Calculated properties

| formula | symmetry | case | theory | theoretical band gap [eV] | measured |
|---|---|---|---|---|---|
| GeSi2O6 | C2 | - | an optimally tuned hybrid with spin-orbit coupling | 8.90 | - |
| La2InGa2 | Immm | - | r²SCAN | 0.00 | - |
| Sn2OF2 | C2/m | - | HSE06+D3 | 3.23 | - |
| PaU2B3N3 | Cmcm | - | r²SCAN | 0.00 | - |
| Ca(BH4)2 | P3121 | - | HSE06 | 7.80 | - |
| silicon diphosphate | P63/m | - | HSE06 | 8.19 | - |
| Cs2NaCeF6 | Fm-3m | - | r2SCAN+U | 2.38 | - |
| RaBa2AsAt3 | Pmmm | - | r²SCAN | 1.39 | - |
| cubic zinc dicyanide | P-43m | - | HSE06 | 7.70 | - |
| Bi2CoIrSe2 | P21 | - | r2SCAN+rVV10 | 0.41 | - |
| Tl3TaS4 | P-43m | - | HSE06 | 4.20 | Tl3TaS4 (I-43m): band gap = 2.7 eV (optical absorption edge) |
| tin dibromide | Pnma | - | r2SCAN+rVV10 | 2.93 | band gap = 3.4 eV (powder, 300 K, diffuse reflectance) |
| WTeSe | P63mc | - | HSE06 | 1.27 | - |
| LiBaBr3 | Ama2 | - | HSE06 | 5.27 | - |
| AlB2-type hafnium diboride | - | - | r²SCAN | 0.00 | band gap = 0 eV (a metal, no gap) |
| TaCr2B4P | P-6m2 | - | r²SCAN | 0.00 | - |
| NaAgSe | P4/nmm | - | HSEsol | 0.85 | - |
| Tc2As3 | P-1 | - | r²SCAN | 0.00 | - |
| CsRbO | R-3m | - | rev-vdW-DF2 | 0.83 | - |
| vanadium(II) iodide | R-3m | - | HSE06 | 3.61 | - |
| Au2SnBr8 | C2/m | - | HSE06 | 1.09 | - |
| CuCo3S4 | I-42m | - | r2SCANh | 0.00 | - |
| RhPSe | R3 | - | HSE06 | 1.79 | - |
| CsCu3Se2 | P-3m1 | - | PBE | 1.64 | - |
| Na4SrSeI4 | I4/mmm | - | HSE06 | 3.78 | - |
| UCoIr5Zn | P4/mmm | - | PBE | 0.00 | - |
| MgV4O5 | C2/m | - | r²SCAN | 1.78 | - |
| sphalerite-type cadmium(II) selenide | - | - | HSE06 | 1.49 | band gap = 1.7 eV (sphalerite, 300 K, direct) |
| RbScO2 | P63/mmc | - | HSE06 | 5.09 | - |
| Li4CoO2F3 | R-3m | no spin | r2SCAN+rVV10 | 1.88 | - |
| BaLu2ZnO5 | Imm2 | - | HSE06 | 4.36 | - |
| LaMgAuSb2 | P3m1 | - | PBE0 | 1.04 | - |